First-principles data

Q: What does HSE06 give for Ag2CdO4Ti in P2/c?
A: The calculated least direct gap is 2.87 eV, the calculated band gap with spin-orbit coupling is 2.60 eV, the density is 6.56 g/cm³ and the energy above competing phases is 27 meV/atom.

Task: estimate the HSE06 result for GeHf3O8 in P-1.
Answer: calculated least direct gap 5.45 eV and calculated band gap with spin-orbit coupling 5.35 eV

Q: What does HSE06 give for NiInAlBr6 in P21/m?
A: The calculated least direct gap is 3.22 eV and the calculated band gap with spin-orbit coupling is 3.00 eV.

Q: What does HSE06 give for Bi2O13Sn5 in P-1?
A: The calculated least direct gap is 4.08 eV and the calculated band gap with spin-orbit coupling is 3.49 eV.

Task: estimate the HSE06 result for AgCs2S3TeV in Cc.
Answer: calculated least direct gap 2.16 eV and calculated band gap with spin-orbit coupling 1.88 eV

Q: What does r2SCAN+U give for As4Ba2Fe2O11 in I4/mcm?
A: The calculated least direct gap is 2.93 eV.

Q: What does HSE06 give for KNaSe4SiZn in P4/nbm?
A: The calculated least direct gap is 3.20 eV.

Q: What does HSE06 give for chalcopyrite ZnGeAs2 in I-42d?
A: The calculated least direct gap is 0.98 eV, the density is 5.25 g/cm³ and the energy above competing phases is -55 meV/atom.
In experiments on it, the band gap is 1.15 eV (chalcopyrite, at Γ) and the density is 5.32 g/cm³ (chalcopyrite).

Task: estimate the r2SCAN+rVV10 result for TlInS2 in I-42d.
Answer: calculated least direct gap 2.68 eV
Experimentally, TlInS2 (layered, C2/c) has a smallest direct gap of 2.58 eV (10 K, absorption and reflection spectroscopy).

Q: What does HSE06 give for cubic Rb3Sb?
A: The calculated least direct gap is 1.39 eV and the calculated band gap with spin-orbit coupling is 1.07 eV.
As measured, Rb3Sb (Fm-3m) has a band gap of 1.0 eV (cubic, Li3Bi type, p-type) and a band gap of 1.0 eV (β).

Q: What does HSE06 give for Nd6O7Se2 in P-3m1 (remark: 4f levels left out)?
A: The calculated least direct gap is 3.57 eV.

Task: estimate the HSE06 result for pyrochlore Bi2O7Zr2.
Answer: calculated least direct gap 4.03 eV
Experimentally, Bi2O7Zr2 (defect fluorite, Fm-3m) has a band gap of 2.27 eV (powder, UV-Vis-NIR diffuse reflectance).

Q: What does HSE06 give for BCaFN2Sr in Pnma?
A: The calculated least direct gap is 4.04 eV.

Task: estimate the HSE06 result for Sm(HSeO3)(SeO3)·2H2O in P212121 (remark: 4f levels left out).
Answer: calculated least direct gap 6.04 eV and calculated band gap with spin-orbit coupling 5.98 eV

Task: estimate the HSE06 result for ScAsO3 in R-3.
Answer: calculated least direct gap 4.76 eV

Task: estimate the HSE06 result for B2O4Zn in I-4.
Answer: calculated least direct gap 7.32 eV, density 4.32 g/cm³ and energy above competing phases 50 meV/atom
In experiments on B2O4Zn (phase not stated), the density is 4.2 g/cm³ (single crystal).

Task: estimate the HSE06 result for BiRhSe in P213.
Answer: calculated least direct gap 1.03 eV

Q: What does HSE06 give for As2K3Mg3Sb in Cmme?
A: The calculated least direct gap is 1.93 eV and the calculated band gap with spin-orbit coupling is 1.78 eV.

Q: What does r2SCAN give for Bi2CsK2O12Ta3 in R-3m?
A: The calculated least direct gap is 3.60 eV.

Task: estimate the HSE06 result for F3MgTl in Fd-3m.
Answer: calculated least direct gap 1.97 eV

Q: What does HSE06 give for Cs13Ge16MgNa in P21/c?
A: The calculated least direct gap is 1.95 eV and the calculated band gap with spin-orbit coupling is 1.88 eV.

Q: What does HSE06 give for Li3CuO3 in P42/mnm?
A: The calculated least direct gap is 2.74 eV.

Task: estimate the HSE06 result for LaNO2Si in C2/c.
Answer: calculated least direct gap 5.34 eV

Q: What does r2SCAN give for BiCsO3 in R-3?
A: The calculated least direct gap is 1.72 eV and the calculated band gap with spin-orbit coupling is 1.59 eV.